Simulation summary

compound	symmetry	system	functional	remark	result	experiment
Ca2RuSi2	Immm	-	r²SCAN	-	magnetization M 0.00 μB/atom	-
Y2B4C	No. 55	-	r²SCAN	-	B_0 167 GPa	-
YCoAl2	No. 63	-	r²SCAN	-	formation energy from the elements -0.49 eV/atom	-
aluminium tantalate	No. 13	-	r²SCAN	-	formation energy from the elements -3.21 eV/atom	-
scheelite-type ScVO4	I41/a	Na on Sc's site	the study of a defect (r2SCAN, against HSE06's band edges)	-	defect formation enthalpy at mid-gap E_F under the growth conditions most favourable to the defect 2.07 eV	-
Be2TeSe	No. 122	-	r²SCAN	-	formation energy from the elements -0.67 eV/atom	-
MgCdZn2Se4	I-4	-	r2SCAN+rVV10, without spin-orbit coupling, averaged at 300 K, over all directions	-	⟨m_h*⟩ 0.83 mₑ	-
PbGe2I6	No. 162	-	r2SCAN+rVV10	-	B_0 17 GPa	-
BaCoO2	No. 152	-	r2SCAN+rVV10	-	average volume per atom 16.3 Å3/atom	volume = 16.62 Å³/atom (diffraction)
Mg4Ti5TaO16	No. 1	-	r²SCAN	-	ρ 4.44 g/cc; energy relative to the most stable decomposition products 57 meV/atom; cohesion energy 6.38 eV/atom	-
AgCdInS3	No. 4	-	an optimally tuned hybrid (PBE-based)	-	SR exact-exchange weight from optimal tuning 27.5 %; spread of the WF selected for tuning 2.12 Å²	-
CsC2N5	No. 15	Be_{i} defect	r²SCAN	for that concentration alone	binding energy (BE) of one additional Be atom -1.04 eV	-
MgGa2GeN4	No. 121	-	LDA	-	shear modulus of elasticity 98 GPa; Young's modulus of elasticity 250 GPa	-
Mg12CdZn23O36	No. 8	-	r2SCANh	-	average volume per atom 11.8 Å3/atom	-
K3SbSeS3	R3c	-	r²SCAN	-	average volume per atom 30.4 Å3/atom	-
SrLaMgTaO6	Pc	-	r²SCAN	-	average volume per atom 12.7 Å3/atom	-